BBr$_{9}$Cl$_{6}$F$_{4}$GaRb$_{15}$ (R3m, #160) by r2SCAN+rVV10 => density 3.20 g/cm³, energy above competing phases 38 meV/atom, cohesive energy 3.49 eV/atom
O$_{9}$Si$_{4}$Sr (P2$_{1}$, #4) by PBE0 => volume 14.2 Å³/atom
MoC (molybdenum monocarbide) (P4$_{2}$mc, #105), (106) slab by r2SCAN => surface energy 3.45 J/m2
ordered Li$_{4}$Mg$_{1.5}$Zn$_{1.5}$S$_{5}$ (Pmm2, #25) by r2SCAN => density 2.46 g/cm³, energy above competing phases 27 meV/atom, cohesive energy 3.55 eV/atom
NiSi$_{3}$Y(131) slab (Cmmm, #65) by r2SCAN => adsorption energy of whole H2 in r2SCAN -0.46 eV
Ni$_{3}$Y (P$\bar{4}$m2, #115), neutral nickel vacancy defect, Ni-rich growth conditions by r2SCAN => defect formation energy 0.34 eV
PdY$_{2}$(012) slab (Pnma, #62) by r2SCAN => work function 3.12 eV
AlLu$_{3}$N (Pm$\bar{3}$m, #221) by r2SCAN => net moment 0.00 μB/atom
cubic yttria by HSE06 => energy of formation -3.72 eV/atom; vs experiment: formation enthalpy = -3.9494 eV/atom (298 K)
LaO$_{4}$PoSiY (Pbcm, #57) by r2SCAN => density 6.75 g/cm³, energy above competing phases 63 meV/atom, cohesive energy 6.37 eV/atom
CmC$_{6}$ (Cmcm, #63) by r2SCAN => density 6.53 g/cm³, energy above competing phases 78 meV/atom, cohesive energy 7.09 eV/atom, states at Fermi level 0.18 per eV per atom
Ni2Rh3Pt10Ag3 (P-3m1) by r2SCAN => energy of formation 0.00 eV/atom
Cs$_{2}$Cu$_{2}$GeO$_{6}$Ti(010) slab (P2/c, #13) by HSE06, as a correction to r2SCAN+rVV10 => ionisation energy by HSE06 2.58 eV, electron affinity by HSE06 at the most stable face 0.01 eV
AsLaS (Pnma, #62) by r2SCAN+rVV10 => net moment 0.00 μB/atom
As$_{3}$C$_{5}$Ta$_{3}$V$_{4}$ (P3m1, #156) by r2SCAN => density 8.87 g/cm³, energy above competing phases 53 meV/atom, cohesive energy 6.52 eV/atom, states at Fermi level 0.39 per eV per atom
CoSbSe(100) slab (P2$_{1}$3, #198) by r2SCAN => adsorption energy of whole H2 in r2SCAN -0.47 eV
Al$_{7}$Cu$_{24}$Ti(100) slab (Fm$\bar{3}$m, #225) by r2SCAN => work function 4.41 eV
AgAlS$_{2}$ (silver aluminium sulfide) (Pna2$_{1}$, #33), spin-unpolarized by r2SCAN+rVV10 => density 3.93 g/cm³, cohesive energy 4.16 eV/atom; vs experiment: AgAlS2 (chalcopyrite, I-42d): density = 3.94 g/cm³
AcAlP$_{2}$ (Pnma, #62) by r2SCAN => net moment 0.00 μB/atom
AsO$_{6}$ScSr$_{2}$ (Fm$\bar{3}$m, #225), neutral oxygen vacancy defect by r2SCAN => change of the net moment by a vacancy 0.00 μB
ordered Cs$_{0.5}$Rb$_{0.5}$SnI$_{3}$ (Pmn2$_{1}$, #31) by r2SCAN+rVV10 => computed band gap 1.10 eV; vs experiment: Cs0.5Rb0.5SnI3 (alloy, Pnma): band gap = 1.5 eV (film, photoluminescence peak)
BCuMg$_{12}$S$_{14}$ (P1, #1) by r2SCANh => volume 21.3 Å³/atom
Cu$_{7}$LiPt$_{4}$ (P2/m, #10) by r2SCAN => net moment 0.00 μB/atom
Hf$_{5}$N$_{10}$Y$_{4}$(211) slab (P2/m, #10) by LDA => work function 2.61 eV